Task: estimate the HSE06@PBE result for InAlSb2 (No. 160).
Answer: computed band gap 0.78 eV

Q: What does GFN1-xTB (tight binding) give for NbMo2TaS8 (No. 187) (at 4 GPa)?
A: The volume is 16.2 Å³ per atom.

Q: What does PBE+D3(BJ) give for Janus SnSSe?
A: The lattice constant a is 3.755 Å, the lattice constant c is 5.910 Å, the density is 5.287 g/cm³, the mean distance to the nearest neighbour is 2.643 Å, the shortest distance from Sn to its first shell of neighbours is 2.615 Å and the longest distance from Sn to its first shell of neighbours is 2.699 Å.

Task: estimate the PET-OMAD-S+D3(BJ) (machine-learned potential) result for LiAg3O2 (No. 72) (+1.12% shear strain between [010] and [001]).
Answer: energy relative to the unstrained cell 0.146 meV/atom and shear stress 0.317 GPa

Q: What does DFT-PBE give for spinel Y2CdSe4 (Fd-3m)?
A: The computed band gap is 0.62 eV.

Task: estimate the HSE06@PBE result for bixbyite indium(III) oxide (No. 206).
Answer: computed band gap 2.28 eV
When it is measured, the band gap is 2.8 eV (cubic).

Q: What does DFT-PBEsol give for a two-dimensional structure of PtSSe (remark: doubtful)?
A: The mean electron effective mass is 0.42 electron masses.

Task: estimate the SevenNet-l3i5 (machine-learned potential) result for CoNi3Ge2Si2 (Pm) (remark: without LO-TO splitting).
Answer: highest zone-center phonon frequency 364 cm⁻¹

Task: estimate the DFT-PBE result for potassium selenide (No. 194) (at 0.5 GPa).
Answer: hole mass (harmonic mean over directions) 0.588 m_e

Task: estimate the DFT-r2SCAN result for HfZr2TiN4 (No. 10) (+2.4% biaxial strain in the (001) plane).
Answer: volume 11.7 Å³ per atom

Q: What does DFT-HSE06 give for a two-dimensional structure of WCrO6 (remark: doubtful)?
A: The electron affinity is 8.08 eV.

Task: estimate the DFT-r2SCAN result for In3Ga3PAs5 (No. 25) (+1.5% uniaxial strain along [001]).
Answer: energy relative to the unstrained cell 1.205 meV/atom and uniaxial stress, positive in tension 1.076 GPa

Q: What does CHGNet 0.3.0 (machine-learned potential) give for Sn3Si4Ge7 (No. 160) (+1.5% biaxial strain in the (0001) plane) (remark: doubtful: it relaxed to a cell whose proportions differ from the given one's by over 8%)?
A: The energy relative to the unstrained cell is 1.789 meV/atom and the mean in-plane stress, positive in tension is 0.730 GPa.

Task: estimate the DFT-PBE result for In3Ga2P4As (No. 160).
Answer: lattice constant a 4.119 Å, lattice constant c 50.52 Å, density 4.582 g/cm³ and mean distance to the nearest neighbour 2.471 Å

Q: What does DFT-PBEsol give for NiGe2 (Cmce) (-1% biaxial strain in the (001) plane) (remark: doubtful)?
A: The energy relative to the unstrained cell is 2.488 meV/atom.

Task: estimate the DFT-PBEsol result for Pt2GeSi (No. 26) (+1% biaxial strain in the (001) plane).
Answer: density of states within about 0.2 eV of the Fermi level 0.240 states/eV per atom, energy relative to the unstrained cell 2.223 meV/atom and mean in-plane stress, positive in tension 2.231 GPa

Task: estimate the DFT-r2SCAN result for SnSi5C6 (No. 8).
Answer: computed smallest direct gap 2.912 eV

Task: estimate the LAK result for Ta2Nb3N5 (No. 71).
Answer: computed band gap 0.00 eV

Q: What does WC give for NaLiS2 (P63/mmc) (+3% biaxial strain in the (0001) plane, other dimensions held)?
A: The hole mass (harmonic mean over directions) is 0.772 m_e, the energy relative to the unstrained cell is 8.129 meV/atom and the mean in-plane stress, positive in tension is 2.093 GPa.

Q: What does vdW-DF-cx give for CaAl2SnO6 (No. 155) (at 15 GPa)?
A: The mean electron effective mass is 0.34 electron masses.

Q: What does PBE+D3(BJ) give for zincblende indium(III) phosphide (+2% uniaxial strain along [111], other dimensions held)?
A: The mean electron effective mass is 0.04 electron masses.
Experiment gives unstrained InP (F-43m) an electron mass of 0.08 m_e (300 K).

Task: estimate the DFT-PBEsol result for calcium carbonate (No. 62) (on the lattice of PbCO3).
Answer: mean distance to the nearest neighbour 1.527 Å and mean distance from the Ca site to its 12 nearest neighbours 2.790 Å

Q: What does DFT-PBEsol give for ScCu3In2O6 (No. 12) (+1.5% uniaxial strain along [010])?
A: The computed band gap is 0.90 eV.

Task: estimate the DFT-PBEsol result for double perovskite barium zinc tungstate.
Answer: density 7.702 g/cm³, mean distance to the nearest neighbour 2.140 Å, lattice constant a 8.116 Å and mean distance from the W site to its 6 nearest neighbours 1.933 Å
In experiments on it, a = 8.122 Å (experimental value quoted from Iwakura et al.).

Task: estimate the vdW-DF result for Ti3ReSe8 (No. 187) (at 0.5 GPa).
Answer: volume 24.1 Å³ per atom

Q: What does SCAN give for PtPdNi2Si4 (No. 6) (+2% biaxial strain in the (100) plane)?
A: The density of states within about 0.2 eV of the Fermi level is 0.281 states/eV per atom.

Task: estimate the rev-vdW-DF2 result for SiGe (No. 156).
Answer: volume 22.0 Å³ per atom

Q: What does SevenNet-l3i5 (machine-learned potential) give for Hf3ZrO8 (No. 25) (+3% uniaxial strain along [010])?
A: The volume is 11.5 Å³ per atom.

Q: What does PW91 give for GaAl3O6 (R32) (remark: doubtful: it includes the strain energy of another functional's geometry)?
A: The energy relative to the R3 order is 8.767 meV/atom.

Task: estimate the PBE+U result for CsNiMo2O8 (No. 147).
Answer: net magnetic moment 0.08 μB per atom

Task: estimate the DFT (LDA) result for InAuCu (Imma).
Answer: density of states within about 0.2 eV of the Fermi level 0.367 states/eV per atom

Task: estimate the DFT-PBE result for MgFeO3 (No. 148) (-1% biaxial strain in the (0001) plane).
Answer: net magnetic moment 0.40 μB per atom